Calculated properties

Calculations on nickel selenide (NiSe) (Fm-3m, #225) (pressurized to 3 GPa) with SevenNet-0 (machine-learned potential) yield a longitudinal speed of sound in a polycrystal of 4.457 km/s, a transverse speed of sound in a polycrystal of 1.951 km/s and an elastic Debye temperature of 265.6 K.
Calculations on ZnSeO4 (Cmcm) with GGA-PBE yield a density of 4.455 g/cm³, a mean distance to the nearest neighbour of 1.735 Å, a lattice constant a of 5.558 Å, a lattice constant b of 8.310 Å, a lattice constant c of 6.726 Å and a mean distance from the Zn site to its 6 nearest neighbours of 2.147 Å. As measured, it has a = 5.511, b = 8.11, c = 6.585 Å (powder, 302 K, on the paper's own axes).
Calculations on CoNiGeSi (P21, #4) with GGA-PBE yield a shortest distance from Ni to its first shell of neighbours of 2.360 Å and a longest distance from Ni to its first shell of neighbours of 2.898 Å.
Calculations on NaLiW2O4 (C2/m, #12) (+4.5% [010] uniaxial strain) with PET-OMat-S (machine-learned potential) (remark: doubtful: it relaxed to a cell whose proportions differ from the given one's by over 8%) yield a volume of 11.2 Å³ per atom.
With r²SCAN, we obtain for HfZrNbN3 (I4mm) a volume of 11.6 Å³ per atom.
With GGA-PBE, we obtain for In2AlN2Sb (Imm2, #44) a volume of 19.5 Å³ per atom.
Calculations on Zn4SnSiO8 (I-4, #82) with rigid-ion Morse (force field) yield an elastic constant C44 of 48.92 GPa, a Poisson's ratio (Hill average) of 0.375, a longitudinal speed of sound in a polycrystal of 5.668 km/s, a transverse speed of sound in a polycrystal of 2.537 km/s and an elastic Debye temperature of 368.3 K.
Calculations on VAl3O6 (Pc, #7) with PBE+U yield a lattice constant a of 5.271 Å, a lattice constant b of 4.906 Å, a lattice constant c of 7.199 Å and a β of the conventional cell of 95.60 °.